ScF3 (Pm-3m), -1% uniaxial strain along [110]
functional: PBEsol
atomic volume: 16.3 Å³/atom
lab value: unstrained ScF3 (Pm-3m): volume 16.15 Å³/atom (300 K, diffraction)

hexagonal SrLa2Zn3Ag3 (P-62m, #189)
functional: PET-OMat-S (machine-learned potential)
second-order elastic constant C44: 14.50 GPa
Poisson's ratio νH in the Hill approximation: 0.358
polycrystalline longitudinal sound velocity: 3.104 km/s
shear sound speed (polycrystalline): 1.458 km/s
Debye temperature derived from elastic moduli: 167.7 K

rhombohedral NaSn2As2 (R-3m, #166), -0.75% uniaxial strain along [1-100]
functional: rev-vdW-DF2
DOS within ~0.2 eV of EF: 0.330 states/eV per atom

Cr3Cu (Cmmm)
functional: SevenNet-0 (machine-learned potential)
E_f: 0.06 eV/atom

monoclinic GaBr2I (C2/m, #12)
functional: r²SCAN+D3(BJ)
electron effective mass: 0.57 mₑ

orthorhombic Sr4Al5Zn (Amm2, #38)
functional: r2SCAN
DOS within ~0.2 eV of EF: 0.659 states/eV per atom

tetragonal Au2AlGaSe4 (I-4, #82)
functional: rSCAN
optical absorption threshold at 10 per micron: 1.855 eV
reflectivity R(λ = 589 nm): 34.07 %
refractive index n (λ = 589 nm): 3.527
absorption index k at 589 nm: 0.951
refractive index n (λ = 193 nm): 2.236
absorption index k at 193 nm: 1.773

tetragonal Pd4Ag2AlZn (P4/mmm, #123)
functional: PBEsol
second-order elastic constant C33: 191.3 GPa
second-order elastic constant C44: 84.91 GPa
Poisson's ratio νH in the Hill approximation: 0.340
polycrystalline longitudinal sound velocity: 4.769 km/s
shear sound speed (polycrystalline): 2.349 km/s
Debye temperature derived from elastic moduli: 320.8 K

trigonal Co2AlSi2 (P-3m1, #164), +3.38% shear strain between [1-100] and [11-20]
functional: MS-B86bl
DOS within ~0.2 eV of EF: 0.291 states/eV per atom

demicheleite-(Br) (bismuth sulfobromide) (Pnma, #62)
functional: rev-vdW-DF2
calculated direct gap Eg,dir: 1.904 eV
lab value: BiSBr (Pnma): smallest direct gap 2.03 eV (film, photothermal deflection spectroscopy)

Sr2CoB2O6 (C2/m), +3% biaxial strain in the (001) plane, other dimensions held
functional: PBEsol+DMFT
maximum long-time d-shell magnetic moment in the paramagnetic phase: 2.900 Bohr magnetons
maximum short-time (τ = 0) d-shell moment: 2.917 Bohr magnetons

tetragonal B7NP6 (I-4m2, #119)
functional: HSE06
calculated band gap: 1.32 eV